Within r2SCAN meta-GGA, Th2C (space group R-3m) is found to have a site magnetic moment (max.) of 0.04 μ_B, a magnetisation μ0M of 0.03 T and an unsigned degree of spin polarisation at EF of 11 %.
Ag4Mn3O8 (space group R32) was studied in r²SCAN+U, where its site magnetic moment (max.) equals 2.67 μ_B, its magnetisation μ0M equals 0.59 T and its energetic preference for ferromagnetism over the lowest-lying alternative ordering equals 5 meV per magnetic atom.
NiHf2N2 (space group P-3m1) was studied in r2SCAN meta-GGA (remark: the magnetic order is undecided), where its site magnetic moment (max.) equals 0.26 μ_B, its magnetisation μ0M equals 0.00 T, its unsigned degree of spin polarisation at EF equals 0.00 % and its energetic preference for ferromagnetism over the lowest-lying alternative ordering equals -3 meV per magnetic atom.
Within r²SCAN+U+rVV10, CuMn3Br8 (space group C2/m) is found to have a site magnetic moment (max.) of 4.54 μ_B, a magnetisation μ0M of 0.00 T and an energetic preference for ferromagnetism over the lowest-lying alternative ordering of -7 meV per magnetic atom.
Within r2SCAN meta-GGA, lanthanum cobalt oxyphosphide (LaCoPO) (space group P4/nmm) (remark: the magnetic order is undecided) is found to have a site magnetic moment (max.) of 0.63 μ_B, a magnetisation μ0M of 0.10 T, an unsigned degree of spin polarisation at EF of 35 % and an energetic preference for ferromagnetism over the lowest-lying alternative ordering of 0.0 meV per magnetic atom. In experiments on LaCoPO (P4/nmm), the ordered moment is 0.295 μB (powder, for Co, dc magnetisation in the ferromagnetic phase) and the saturation moment per atom is 0.075 μB (1111-type tetragonal, powder, 5 K, SQUID dc magnetization).
MnNb2O6 (space group Pbcn) was studied in r2SCAN meta-GGA, where its site magnetic moment (max.) equals 4.11 μ_B, its magnetisation μ0M equals 0.00 T and its energetic preference for ferromagnetism over the lowest-lying alternative ordering equals -3 meV per magnetic atom.
CrCo3 (space group P-6m2) was studied in OFR2, where its site magnetic moment (max.) equals 1.62 μ_B, its magnetisation μ0M equals 0.78 T, its unsigned degree of spin polarisation at EF equals 18 % and its energetic preference for ferromagnetism over the lowest-lying alternative ordering equals 69 meV per magnetic atom.
VMoO5 (space group P4/n) was studied in r²SCAN+U+rVV10, where its site magnetic moment (max.) equals 0.67 μ_B, its magnetisation μ0M equals 0.00 T and its energetic preference for ferromagnetism over the lowest-lying alternative ordering equals -8 meV per magnetic atom. In the lab, it shows an ordered moment of 0.41 μB (for V, 2 K, neutron powder diffraction).
Within r²SCAN+U, 1T-manganese dioxide is found to have a site magnetic moment (max.) of 2.71 μ_B, a magnetisation μ0M of 1.05 T and an energetic preference for ferromagnetism over the lowest-lying alternative ordering of 1 meV per magnetic atom. In experiments on MnO2 (rutile, P42/mnm), the ordered moment is 2.34 μB (for Mn, neutron scattering).
Within r2SCAN meta-GGA, Cr2AlC MAX phase (space group P63/mmc) is found to have a site magnetic moment (max.) of 1.32 μ_B, a magnetisation μ0M of 0.00 T, an unsigned degree of spin polarisation at EF of 0.00 % and an energetic preference for ferromagnetism over the lowest-lying alternative ordering of -75 meV per magnetic atom.
Within r2SCAN meta-GGA, TbMn4Si2 (space group P42/mnm) (remark: 4f moments left out) is found to have a site magnetic moment (max.) of 3.44 μ_B, a magnetisation μ0M of 0.00 T, an unsigned degree of spin polarisation at EF of 0.00 % and an energetic preference for ferromagnetism over the lowest-lying alternative ordering of -218 meV per magnetic atom.
Within r²SCAN+U, CrOF (space group Pmn21) is found to have a site magnetic moment (max.) of 2.34 μ_B, a magnetisation μ0M of 0.00 T and an energetic preference for ferromagnetism over the lowest-lying alternative ordering of -8 meV per magnetic atom.
Within r2SCAN meta-GGA, LaTi4Se8 (space group C2) is found to have a site magnetic moment (max.) of 0.69 μ_B, a magnetisation μ0M of 0.00 T and an energetic preference for ferromagnetism over the lowest-lying alternative ordering of -9 meV per magnetic atom.
Within r2SCAN meta-GGA, Cu2MoO5 (space group C2/m) is found to have a site magnetic moment (max.) of 0.63 μ_B, a magnetisation μ0M of 0.00 T and an energetic preference for ferromagnetism over the lowest-lying alternative ordering of -13 meV per magnetic atom.
Ta4CoAs (space group P4/nbm) was studied in r²SCAN+rVV10 (remark: the magnetic order is undecided), where its site magnetic moment (max.) equals 0.54 μ_B, its magnetisation μ0M equals 0.00 T, its unsigned degree of spin polarisation at EF equals 0.00 % and its energetic preference for ferromagnetism over the lowest-lying alternative ordering equals -3 meV per magnetic atom.
Ac5Pt2O12 (space group C2/m) was studied in r2SCAN meta-GGA (remark: the magnetic order is undecided), where its site magnetic moment (max.) equals 0.17 μ_B, its magnetisation μ0M equals 0.04 T and its energetic preference for ferromagnetism over the lowest-lying alternative ordering equals 0.0 meV per magnetic atom.
NiRh3 (space group P63/mmc) was studied in r2SCAN meta-GGA, where its site magnetic moment (max.) equals 1.07 μ_B, its magnetisation μ0M equals 0.70 T, its unsigned degree of spin polarisation at EF equals 26 % and its energetic preference for ferromagnetism over the lowest-lying alternative ordering equals 55 meV per magnetic atom.
MnNi3Ga (space group C2/c) was studied in r2SCAN meta-GGA, where its site magnetic moment (max.) equals 3.51 μ_B, its magnetisation μ0M equals 0.00 T, its unsigned degree of spin polarisation at EF equals 0.00 % and its energetic preference for ferromagnetism over the lowest-lying alternative ordering equals -7 meV per magnetic atom.
Within r2SCAN meta-GGA, Sr3CaAu (space group Cm) (remark: the magnetic order is undecided) is found to have a site magnetic moment (max.) of 0.04 μ_B, a magnetisation μ0M of 0.01 T and an unsigned degree of spin polarisation at EF of 2 %.
Cu2CoO4 (space group Fd-3m) was studied in r²SCAN+U, where its site magnetic moment (max.) equals 2.29 μ_B, its magnetisation μ0M equals 0.16 T, its unsigned degree of spin polarisation at EF equals 13 % and its energetic preference for ferromagnetism over the lowest-lying alternative ordering equals -108 meV per magnetic atom.
Within r2SCAN meta-GGA, FeIr7 (space group Fm-3m) is found to have a site magnetic moment (max.) of 3.43 μ_B, a magnetisation μ0M of 0.00 T, an unsigned degree of spin polarisation at EF of 0.00 % and an energetic preference for ferromagnetism over the lowest-lying alternative ordering of -46 meV per magnetic atom.
Mn4FeAl5 (space group P4/mmm) was studied in r2SCAN meta-GGA, where its site magnetic moment (max.) equals 3.15 μ_B, its magnetisation μ0M equals 0.00 T, its unsigned degree of spin polarisation at EF equals 0.00 % and its energetic preference for ferromagnetism over the lowest-lying alternative ordering equals -40 meV per magnetic atom.
MgTi3 (space group P63/mmc) was studied in r2SCAN meta-GGA, where its site magnetic moment (max.) equals 1.09 μ_B, its magnetisation μ0M equals 0.00 T, its unsigned degree of spin polarisation at EF equals 0.00 % and its energetic preference for ferromagnetism over the lowest-lying alternative ordering equals -26 meV per magnetic atom.
ScTl (space group P4/mmm) was studied in r2SCAN meta-GGA (remark: the magnetic order is undecided), where its site magnetic moment (max.) equals 0.42 μ_B, its magnetisation μ0M equals 0.00 T, its unsigned degree of spin polarisation at EF equals 0.00 % and its energetic preference for ferromagnetism over the lowest-lying alternative ordering equals -4 meV per magnetic atom.